Simulation summary

## high-pressure clinoenstatite (magnesium metasilicate) (C2/c)
hybrid DFT (HSE06) results
computed minimum direct energy gap: 6.78 eV
measured: MgSiO3 (enstatite, Pbca): band gap 8.8 eV (300 K, normal-incidence specular reflectance)

## FLiBe (Li2BeF4) (Fd-3m)
hybrid DFT (HSE06) results
computed minimum direct energy gap: 11.42 eV
density ρ: 2.81 g/cc
energy above the convex hull of competing phases: 47 meV atom⁻¹

## Ag3Sr2BaP3 (P-62m)
hybrid DFT (HSE06) results
computed minimum direct energy gap: 0.69 eV

## antiperovskite silver sulfide bromide
HSE06+D3 results
computed minimum direct energy gap: 2.85 eV
density ρ: 6.49 g/cc
energy above the convex hull of competing phases: 90 meV atom⁻¹

## ScRbSe2 (C2/c)
hybrid DFT (HSE06) results
computed minimum direct energy gap: 3.21 eV

## RbI (F-43m)
hybrid DFT (HSE06) results
computed minimum direct energy gap: 4.78 eV
measured: RbI (rocksalt, Fm-3m): band gap 6.1 eV

## H2Cl2O5 (Cm)
r2SCAN+D4 results
computed minimum direct energy gap: 4.06 eV

## WTlCsO4 (P-3m1)
hybrid DFT (HSE06) results
computed minimum direct energy gap: 5.29 eV
density ρ: 6.15 g/cc
energy above the convex hull of competing phases: 20 meV atom⁻¹

## NaKSi8 (P2/m)
r2SCAN+rVV10 results
computed minimum direct energy gap: 0.15 eV

## zircon-type scandium phosphate
DFT (PBE) results
computed minimum direct energy gap: 4.74 eV

## HfYSbO6 (P312)
hybrid DFT (HSE06) results
computed minimum direct energy gap: 5.21 eV

## BeMnGeTe4 (I-4)
r2SCAN+rVV10 results
computed minimum direct energy gap: 0.53 eV

## magnesium tungstate (MgWO4) (P6_3mc)
hybrid DFT (HSE06) results
computed minimum direct energy gap: 6.65 eV
density ρ: 2.90 g/cc
energy above the convex hull of competing phases: 14 meV atom⁻¹
measured: MgWO4 (P2/c): band gap 4.95 eV (77 K, excitation threshold of thermally stimulated luminescence), density 6.89 g/cm³

## GeSi2Se4S2 (Fdd2)
DFT (PBE) results
computed minimum direct energy gap: 1.98 eV

## silver(II) oxide (AgO) (P2_1/c)
hybrid DFT (HSE06) results
computed minimum direct energy gap: 1.35 eV
density ρ: 7.35 g/cc
measured: density 7.5 g/cm³ (298 K)

## iridium triantimonide (IrSb3) (Im-3)
hybrid DFT (HSE06) results
computed minimum direct energy gap: 0.68 eV

## Ba10N5BrCl4 (R-3m)
hybrid DFT (HSE06) results
computed minimum direct energy gap: 1.90 eV

## HfSrRb2O4 (P2/c)
hybrid DFT (HSE06) results
computed minimum direct energy gap: 5.12 eV

## AgSbI4 (P2/m)
r2SCAN+rVV10 results
computed minimum direct energy gap: 1.25 eV

## InAl4P5 (C2)
r2SCANh results
computed minimum direct energy gap: 2.36 eV
density ρ: 2.93 g/cc
energy above the convex hull of competing phases: 7 meV atom⁻¹

## Pt2Lu3K3S10 (Cm)
hybrid DFT (HSE06) results
computed minimum direct energy gap: 2.24 eV

## fluorite cadmium fluoride
r2SCAN0 results
computed minimum direct energy gap: 7.06 eV
density ρ: 6.49 g/cc
energy above the convex hull of competing phases: -903 meV atom⁻¹
measured: smallest direct gap 8.7 eV, density 6.382 g/cm³ (293 K)

## NaSi2BO6 (P1)
hybrid DFT (HSE06) results
computed minimum direct energy gap: 7.12 eV

## GaLaN2 (P2_1/c)
DFT (PBE) results
computed minimum direct energy gap: 2.38 eV